Calculated properties

- Pb2HfOS3 (#71): MS1 calculated direct gap Eg,dir 1.476 eV
- Cu2Al2SeSTe2 (#5): HSE06 calculated direct gap Eg,dir 1.868 eV, harmonic mean of the directional hole effective masses 0.370 m_e
- Ge3Si4 (R3m): HSE06 calculated direct gap Eg,dir 1.543 eV
- intermetallic RbNaMg2Bi2 (#99): r2SCAN calculated direct gap Eg,dir 0.653 eV
- In2Ga2AsSbP2 (Pm): HISS calculated direct gap Eg,dir 1.055 eV
- InGaB2N4 (#121), uniaxially strained by +1.6% along [001], zero transverse strain: HSE06 calculated direct gap Eg,dir 3.122 eV
- MgLaNO (#123): HSE06 calculated direct gap Eg,dir 1.644 eV
- BAl4As4Sb (#119), shear strain of +3% between the [100] and [001] directions: HSE06 calculated direct gap Eg,dir 1.042 eV, strain energy Es 3.412 meV atom⁻¹, τ_shear 1.646 GPa
- Be2HgZnTe4 (beryllium mercury zinc telluride) (#156): HSE06 calculated direct gap Eg,dir 1.526 eV
- Ga2AlAs3 (P3m1), +1.2% biaxial strain in the (0001) plane: DD-PBE0 calculated direct gap Eg,dir 1.061 eV
- CsRb2MgCl5 (Immm), on the lattice of CsRb2MgBr5: PBE0 calculated direct gap Eg,dir 6.180 eV
- ordered In0.4Al0.6P (#160), in the In2Al3As5 lattice: HSE06 calculated direct gap Eg,dir 1.907 eV
- Cu2CaGeS2Te2 (#42): HSE06 calculated direct gap Eg,dir 2.010 eV, harmonic mean of the directional hole effective masses 0.494 m_e
- Mg2GeO4 (P-3m1): v2-sregTM calculated direct gap Eg,dir 3.819 eV [measured: Mg2GeO4 (spinel, Fd-3m): optical gap = 5.1 eV (film, spectroscopic ellipsometry)]
- KRb3Pd2H4 (Amm2), -0.8% uniaxial strain along [010]: r2SCAN calculated direct gap Eg,dir 1.419 eV
- monoclinic Cu2GeS3, uniaxially strained by +1.6% along [001], zero transverse strain: HLE16 calculated direct gap Eg,dir 0.728 eV [measured: unstrained Cu2GeS3 (Cc): band gap = 1.59 eV (exciton photoluminescence)]